- Mo5V (Cmmm): DFT-HSE06 (remark: doubtful: it includes the strain energy of another functional's geometry) formation energy -0.08 eV/atom
- Si2CN4 (Aea2), +2.4% uniaxial strain along [100]: PET-MAD-S 1.6 (machine-learned potential) energy relative to the unstrained cell 3.162 meV/atom, uniaxial stress, positive in tension 3.204 GPa
- YNbO4 (P2/c): TPSS theoretical band gap 3.54 eV [experiment: YNbO4 (monoclinic fergusonite, C2/c): band gap = 4.56 eV (powder, 300 K, diffuse reflectance)]
- BiSr2Sb2 (Immm), on the lattice of Ba2BiSb2: DFT-HSE06 theoretical band gap 0.00 eV
- NiMoSi2 (P4/nmm): PET-OMat-S (machine-learned potential) elastic constant C44 113.7 GPa, Poisson's ratio (Hill average) 0.288, longitudinal speed of sound in a polycrystal 6.765 km/s, transverse speed of sound in a polycrystal 3.690 km/s, elastic Debye temperature 519.1 K
- CuCaSiGe2 (I4mm): DFT-PBEsol density of states within about 0.2 eV of the Fermi level 0.224 states/eV per atom, Drude plasma energy (mean over directions) 5.501 eV, Drude plasma energy (in the basal plane) 6.481 eV, Drude plasma energy (along c) 2.603 eV, resistivity times mean free path, ρλ (mean over directions) 18.16 10⁻¹⁶ Ω m², resistivity times mean free path, ρλ (in the basal plane) 13.61 10⁻¹⁶ Ω m²
- Cu2RuZr (P4/mmm): DFT-r2SCAN resistivity at 300 K 14.1 μΩ cm
- AgBa2Sb (Fm-3m): DFT (LDA) formation energy -0.72 eV/atom
- CuMoBa2N (P4/mmm): HSEsol density of states within about 0.2 eV of the Fermi level 0.319 states/eV per atom, spin polarisation near the Fermi level 8.82 %
- SnGa3 (Pm-3m): DFT (LDA) formation energy 0.07 eV/atom
- Ag2CdVTe4 (I-42m): DFT-r2SCAN density of states within about 0.2 eV of the Fermi level 0.403 states/eV per atom, spin polarisation near the Fermi level 79.91 %, largest spin moment on one atom 1.637 μB
- Lu2Ba3O7 (I4/mmm), +2% biaxial strain in the (110) plane, other dimensions held: r²SCAN+D3(BJ)-ATM theoretical band gap 0.00 eV
- ZnHg2Se3 (P3m1), at 8 GPa: DFT-PBEsol (remark: without LO-TO splitting) highest zone-center phonon 252 cm-1
- AlBNP (Pmc21): DFT-PBEsol elastic Debye temperature 783.5 K
- Zn2CdMg2O5 (R3m): DFT-r2SCAN electron effective mass 0.26 m_e
- PbCsBr3 (I4/mcm): DFT (LDA) theoretical band gap 1.72 eV
- Ag2BaCl8 (I422): DFT-PBEsol elastic constant C33 22.10 GPa, elastic constant C44 0.34 GPa, Poisson's ratio (Hill average) 0.424
- BiSbTe2I2 (Pm): optB88-vdW theoretical band gap 0.97 eV
- Hf3Ca2O8 (C2/m): MS0 electron effective mass 1.01 m_e
- Pd5SnSe2 (I4/mmm), +3% biaxial strain in the (001) plane, other dimensions held: rev-vdW-DF2 density of states within about 0.2 eV of the Fermi level 0.532 states/eV per atom
- EuB2 (I4/mmm): DFT-r2SCAN (remark: not the ground state) magnetic moment 2.25 μB/atom
- CrAuO2 (Cmcm): SOGGA volume 11.5 Å³/atom
- RuLaNaH6 (F-43m), +4.5% shear strain between [001] and [110]: EV93 theoretical smallest direct gap 2.772 eV
- ZnCdSi2As4 (I-4), +1% biaxial strain in the (100) plane: DFT-HSE06 volume 23.1 Å³/atom
- ScAlPAs (Cm): DFT-PBEsol bulk modulus 69 GPa
- Sr2PtSe (R-3m): PBEsol on HSE06 bands with spin–orbit coupling electron mobility at 300 K (mean over directions) 137.9 cm²/(V s), electron mobility at 300 K (in the basal plane) 148.9 cm²/(V s), electron mobility at 300 K (along c) 116.0 cm²/(V s), hole mobility at 300 K (mean over directions) 51.76 cm²/(V s), hole mobility at 300 K (in the basal plane) 35.25 cm²/(V s), hole mobility at 300 K (along c) 84.78 cm²/(V s)
- AgNaK2O2 (P-4m2): DFT-PBEsol theoretical band gap 0.67 eV
- ordered InSb0.25P0.75 (P-43m): PET-OMAD-S (machine-learned potential) volume 27.5 Å³/atom
- Bi2GaAu3 (I4/mmm): r²SCAN+SOC density of states within about 0.2 eV of the Fermi level 0.428 states/eV per atom
- SrIrRhO6 (P312): DFT-PBEsol elastic constant C13 60.10 GPa, elastic constant C33 84.81 GPa, elastic constant C44 36.56 GPa, largest spin moment on one atom 0.481 μB, Poisson's ratio (Hill average) 0.329, longitudinal speed of sound in a polycrystal 4.731 km/s
- RhBiI6 (C2), -2.25% uniaxial strain along [100], other dimensions held: r²SCANh theoretical band gap 1.79 eV
- ZnMgHgS3 (Cm): DFT-PBEsol formation energy -0.79 eV/atom